tetragonal TiSiO4 in I4_1/a (+4.5% uniaxial strain parallel to [110]) was studied in HSE, where its theoretical smallest valence-to-conduction band gap at the same k-point equals 3.997 eV. Within AM05, L11 CuPt (-1.5% uniaxial strain parallel to [11-20]) is found to have a mean density of states in a window of roughly ±0.2 eV centred on E_F of 0.433 states/eV per atom and an average band velocity magnitude at E_F of 7.324 10⁵ m/s. Cd2GeO4 in Pbam was studied in HSE, where its theoretical band gap E_g equals 2.21 eV. Experimentally, Cd2GeO4 (amorphous) has an optical gap of 3.4 eV. Within GGA-PBEsol, cubic Al2Li in Fm-3m is found to have a single-crystal elastic constant C44 of 20.37 GPa, a ν_H of 0.342, an aggregate compressional wave velocity V_P of 5.976 km/s, a polycrystalline transverse sound velocity of 2.928 km/s and a Debye temperature (elastic) of 376.7 K. orthorhombic Al2S3 in Pna2_1 was studied in DD-r²SCANH, where its theoretical smallest valence-to-conduction band gap at the same k-point equals 3.258 eV and its optical transition energy (median) equals 7.849 eV. As measured, Al2S3 (α, P61) has a band gap of 4.1 eV (300 K). tetragonal Pb4TiZr4Sc in P4/m was studied in PET-OMat-S (machine-learned potential), where its Hill-averaged shear modulus G_H equals 49.23 GPa, its Young's modulus (Voigt–Reuss–Hill average) equals 125.0 GPa, its single-crystal elastic constant C11 equals 142.2 GPa, its single-crystal elastic constant C12 equals 64.12 GPa, its single-crystal elastic constant C13 equals 66.14 GPa and its single-crystal elastic constant C33 equals 138.2 GPa. BiF3 in P63/mmc was studied in LDA (remark: doubtful), where its electron effective mass m* equals 2.10 m0. Within rev-vdW-DF2, trigonal SnTiZr2S8 in P-3m1 is found to have a formation energy from the elements of -1.33 eV atom⁻¹. hexagonal TiSiC2 in P6_3mc (+1.2% [0001]/[11-20] shear strain) was studied in GGA-PBEsol (remark: without LO-TO splitting), where its ω_max(Γ) equals 791 cm-1. Within SG4, orthorhombic Ga3InP2Sb2 in Cmm2 (remark: without LO-TO splitting) is found to have an ω_max(Γ) of 314 cm-1. BaIn3 in Pm-3m was studied in r²SCAN (remark: without LO-TO splitting), where its ω_max(Γ) equals 118 cm-1. trigonal ZnHg3S2Te2 in P3m1 (+2.4% (0001) biaxial strain) was studied in r²SCAN, where its a equals 4.439 Å, its c-axis lattice parameter equals 14.02 Å, its ρ_calc equals 6.848 g/cc, its mean nearest-neighbor separation equals 2.575 Å, its smallest first-neighbour distance of tellurium equals 2.697 Å and its maximum first-shell bond length around tellurium equals 2.829 Å. LaNiAs in P63/mmc (on the lattice of LaNiSb) was studied in HSE, where its mean density of states in a window of roughly ±0.2 eV centred on E_F equals 0.135 states/eV per atom and its maximum local spin moment equals 0.000 Bohr magnetons. Within MACE-MPA-0 (machine-learned potential), tetragonal Ni2PdRhGe2 in P4mm is found to have a single-crystal elastic constant C44 of 46.17 GPa and a ν_H of 0.373. Within GGA-PBEsol, tetragonal Pd6MnHf in P4/mmm (remark: without LO-TO splitting) is found to have an ω_max(Γ) of 215 cm-1. Within sX-LDA, rhombohedral SnZrNi2O6 in R3 (spins antiparallel between neighbouring (0001) planes) is found to have a theoretical band gap E_g of 5.07 eV. Within OFR2, Mg2CoAl in P63/mmc is found to have a mean density of states in a window of roughly ±0.2 eV centred on E_F of 0.764 states/eV per atom. BaTiO3 in Amm2 was studied in HISS+SOC (remark: doubtful), where its m_h* (harmonic average over directions) equals 1.287 m0. Within GGA-PBEsol, cubic S in Pm-3m (at 1.5 gigapascals) is found to have a mean atomic volume of 16.2 Å³ per atom. Experimentally, S (Fddd) at ambient pressure has a volume of 25.76 Å³/atom (298 K, diffraction). PtMn7 in P-6m2 was studied in GGA-PBEsol, where its lowest optical phonon frequency at Γ (imaginary shown as negative) equals 110.9 cm-1. Within LDA, Cu2Sn3Pb in Pn-3m (remark: doubtful: it includes the strain energy of another functional's geometry) is found to have a formation energy from the elements of 0.07 eV atom⁻¹. KBiSTe in R3m (R3m order with 33% unlike pairs) was studied in r²SCAN, where its mean atomic volume equals 32.0 Å³ per atom. tetragonal Na3SeO4F in I4/mcm was studied in vdW-DF2, where its theoretical band gap E_g equals 3.62 eV. tetragonal Al4CuIr3La2 in P-4m2 was studied in PET-OMat-S (machine-learned potential), where its single-crystal elastic constant C44 equals 21.13 GPa, its ν_H equals 0.449, its aggregate compressional wave velocity V_P equals 3.801 km/s, its polycrystalline transverse sound velocity equals 1.161 km/s and its Debye temperature (elastic) equals 147.3 K.